DFT results

Rb2CaZn2Se2S2 in Cm by HSE06 -> formation energy -1.36 eV per atom
TaNb2Mo3Co15Pt3 in P1 by r2SCAN (remark: doubtful) -> formation energy -0.08 eV per atom
ordered Mg0.5Cd0.5Te in I-42d by r²SCAN+D3(BJ)+SOC -> formation energy -0.77 eV per atom
HfNb2Se6 in C2/m by r²SCAN+SOC (remark: doubtful: it includes the strain energy of another functional's geometry) -> formation energy -1.13 eV per atom
CoCrAs2 in Pmn2_1 by MACE-MPA-0 (machine-learned potential) -> formation energy -0.22 eV per atom
V4C3Si in P6_3/mmc by r2SCAN -> formation energy -0.61 eV per atom
wolframite-type MgMoO4 in P2/c by MS1 (remark: doubtful: it includes the strain energy of another functional's geometry) -> formation energy -2.37 eV per atom [expt.: MgMoO4 (C2/m): formation enthalpy = -335.5 kcal/mol (298 K)]
Ga2GeTe in I-42d by HSE06 -> formation energy -0.25 eV per atom
TiCo in Cmcm by r2SCAN -> formation energy -0.31 eV per atom [expt.: TiCo (Pm-3m): formation enthalpy = -82.6 kJ/mol (298 K, direct synthesis calorimetry)]
β-FeB by PBEsol -> formation energy -0.43 eV per atom [expt.: formation enthalpy = -72.8 kJ/mol (orthorhombic, 298 K)]
Au2Zn2In in I4/mmm by PBEsol -> formation energy -0.16 eV per atom
LaAgS2O8 in P-3m1 by r2SCAN -> formation energy -1.96 eV per atom
Ga3AlP2Sb2 in Pmm2 by vdW-DF-cx (remark: doubtful: it includes the strain energy of another functional's geometry) -> formation energy -0.22 eV per atom
MnCoPdAu6 in Cm by PBEsol -> formation energy 0.03 eV per atom
Sc5Ru4Au in P4/mmm by r²SCAN+SOC (remark: doubtful: it includes the strain energy of another functional's geometry) -> formation energy -0.70 eV per atom
KTlS in P2_1/m by SevenNet-0 (machine-learned potential) -> formation energy -0.76 eV per atom
Mn3FeZn2Al2 in Fmmm by PET-OMat-S (machine-learned potential) -> formation energy -0.14 eV per atom
FePtMn3Ni3 in Pm by r2SCAN (remark: doubtful: it includes the strain energy of another functional's geometry) -> formation energy -0.13 eV per atom
Sc8AsPS4 in Amm2 by MACE-MPA-0 (machine-learned potential) -> formation energy -1.52 eV per atom
β-Li3TaO4 by r²SCAN+D3(BJ)-ATM -> formation energy -2.75 eV per atom
ScBiSe3 in P2_1/m by r2SCAN -> formation energy -1.18 eV per atom
Y2MnAsO8 in I-4m2 by r2SCAN -> formation energy -2.64 eV per atom
CrMoC in Ima2 by RPA@r²SCAN -> formation energy 0.15 eV per atom
InGaAlTe3 in Cm by r²SCAN+D4 (remark: doubtful: it includes the strain energy of another functional's geometry) -> formation energy -0.44 eV per atom